First-principles data

formula & symmetry & case & functional & computed electronic band gap [eV] & experimental value \\
\hline
3R-MoTe$_2$ & - & - & GW (G₀W₀@PBEsol) & 0.99 & MoTe2 (2H, P63/mmc): band gap 1.0 eV \\
sphalerite (ZnS) & - & +2% biaxial strain in the (111) plane, other dimensions held & rSCAN & 2.29 & unstrained ZnS (zinc blende, F-43m): band gap 3.68 eV (direct, bulk) \\
CdZn4S5 & R3m & - & DFT (PBEsol) & 1.54 & CdZn4S5 (alloy, F-43m): band gap 3.25 eV (film, 190 nm, optical absorption) \\
zinc-blende BP & - & +2.4% biaxial strain in the (110) plane & GW (G₀W₀@PBE) & 1.79 & unstrained BP (zinc blende, F-43m): band gap 2.02 eV (single crystal, 298 K, indirect, photo-emf at Au contact) \\
ordered LiCd$_{0.5}$Zn$_{0.5}$P & R3m & -3% uniaxial strain along [1-100] & DFT (PBEsol) & 0.73 & - \\
AlBSb$_2$ & R3m & +0.75% biaxial strain in the (0001) plane & DFT-LDA & 0.00 & - \\
α-Bi2SeO5 & Aem2 & +0.5% uniaxial strain along [001] & optB88-vdW & 2.74 & - \\
anatase TiO$_2$ & - & +2% biaxial strain in the (001) plane, other dimensions held & B3LYP & 3.78 & unstrained TiO2 (I41/amd): band gap 3.4 eV \\
MgGeN$_2$ & R3m & - & HSE06 hybrid DFT & 1.44 & MgGeN2 (Pna21): band gap 4.28 eV (film, optical transmittance) \\
BaSr2P2O8 & R-3m & +4.5% biaxial strain in the (0001) plane, other dimensions held & HSE06@PBE & 6.40 & - \\
CsSn$_2$Cl$_5$ & I4/mcm & +1% biaxial strain in the (001) plane & DFT (PBE) & 3.05 & - \\
TiTaN$_2$ & P4/mmm & - & LAK & 0.00 & - \\
InWO$_3$ & Pm-3m & started as R-3c & LAK & 0.00 & - \\
GaBi & R-3m & - & r²SCAN+SOC & 0.00 & - \\
wurtzite GaP & P6$_3$mc & +1.5% biaxial strain in the (0001) plane, other dimensions held & HSE06@PBE & 1.89 & GaP (wurtzite, P63mc): band gap 2.13 eV (nanostructure, 4 K) \\
FeAg & P4/mmm & on the lattice of FePt & DFT (PBEsol) & 0.00 & - \\